DFT results

[r²SCAN] monoclinic Be2Si2As3P (C2, no. 5), (20-1) facet: surface energy per unit area = 1.13 J/m2
[r²SCAN] orthorhombic K3SbS4: volume = 29.4 A^3/atom [observed: volume = 29.12 Å³/atom (diffraction)]
[r²SCAN] tetragonal SnTiO4 (P-421m, no. 113): net spin moment = 0.00 Bohr magnetons per atom
[perturbation theory (r²SCAN)] aragonite CaCO3 (Pnma): ε∞ used in AMSET = 2.8
[Boltzmann equation in r²SCAN+U, with Mo's mass set to 118.7] majindeite (Mo3Mg2O8), temperature: 300, mass of: Mo, mass: 118.7: κC/(κP + κC) at T = 300 K (phonon BTE, r2SCAN+U, mass substitution on one element) = 1.70 %, four-phonon scattering fraction for heat-carrying phonons at 300 K (BTE, r2SCAN+U, one element's mass changed) = 1.7 %, phonon mean free path at 50% cumulative lattice thermal conductivity at 300 K (BTE, r2SCAN+U, one element's mass changed) = 86.5 nm, a-axis lattice thermal conductivity at 300 K (BTE, r2SCAN+U, atomic mass of one element modified) = 21.96 W/(m·K), b-axis κL at 300 K (r2SCAN+U, phonon BTE, one element's mass altered) = 21.96 W/(m·K), κL along c at 300 K (r2SCAN+U BTE, modified mass for one element) = 11.34 W/(m·K)
[Meep, on r²SCAN with the gap of HSE06] orthorhombic ZrK2O3 (Pnma, no. 62): metalens zone efficiency at 365 nm = 36.4 %
[r²SCAN] orthorhombic GaFeGe (Fddd, no. 70): ρ = 7.53 g/cm^3, E_hull (compound itself excluded from the hull) = 107 meV per atom, cohesive energy per atom = 3.76 eV atom⁻¹, electronic density of states at the Fermi level N(EF) = 0.47 per eV per atom
[an independent-particle absorption spectrum (r²SCAN, shifted to HSE06's gap)] CdGeO3 (C2/c): theoretical absorption onset offset E_onset − Eg = 0.50 eV, refractive-index anisotropy at 589 nm = 0.040, n at 589 nm = 1.89
[Boltzmann transport at a constant relaxation time (r²SCAN's bands fitted to HSE06's, with spin-orbit coupling)] trigonal Bi2Sr5Te2S6 (P-3m1, no. 164), temperature: 600, bands: hse06, doping: 19: thermoelectric power from the band structure alone for 10¹⁹ electrons/cm³ at 600 K = -211 μV K⁻¹, m*_cond (10¹⁹ electrons/cm³, 600 K) = 0.31 m0, Fermi surface complexity factor at an electron concentration of 10¹⁹ cm⁻³ and 600 K = 0.7, maximum n-type power factor at 600 K (τ = 10 fs) = 4.3 μW/(cm K²), maximum n-type power factor along the best axis at 600 K (τ = 10 fs) = 6.4 μW/(cm K²), thermoelectric power factor (PF) anisotropy ratio, best/worst axis, with electron doping optimized for the best axis (T = 600 K) = 1000
[r²SCAN+rVV10] orthorhombic Sn2Th (Cmcm, no. 63), (010) facet: work function Φ = 4.05 eV
[DD-r²SCANH with spin-orbit coupling] monoclinic ordered Ga0.75Al0.25N (Pm, no. 6): theoretical band gap = 4.33 eV [observed: Ga0.75Al0.25N (alloy, P63mc): band gap = 3.95 eV (film, 106 nm, 300 K, spectroscopic ellipsometry)]
[HSE] trigonal VKTeO6 (P-31c, no. 163): theoretical Eg (direct) = 3.21 eV, theoretical Eg^SOC = 3.03 eV
[r²SCAN] ErRh2CuB (P4/mmm): ρ = 10.52 g/cm^3, electronic density of states at the Fermi level N(EF) = 0.288 per eV per atom
[the Boltzmann equation for a metal (r²SCAN, scaled by Ziman's formula, with PBEsol's spin-orbit correction)] cubic CdAuSb (F-43m, no. 216): phonon-limited resistivity at 77 K from the Ziman formula (r2SCAN, including any spin-orbit correction) = 5.75 micro-ohm cm
[r²SCAN] zinc-blende ZnS (remark: without LO-TO splitting): ω_max(Γ) = 273 cm^-1 [observed: highest zone-centre phonon = 277 cm⁻¹ (Raman scattering at room temperature)]
[anisotropic Eliashberg theory in r²SCAN] orthorhombic GaZr3N (Cmcm, no. 63): superconducting transition temperature from anisotropic Eliashberg theory in r2SCAN, including any correction for spin-orbit coupling = 0.4 K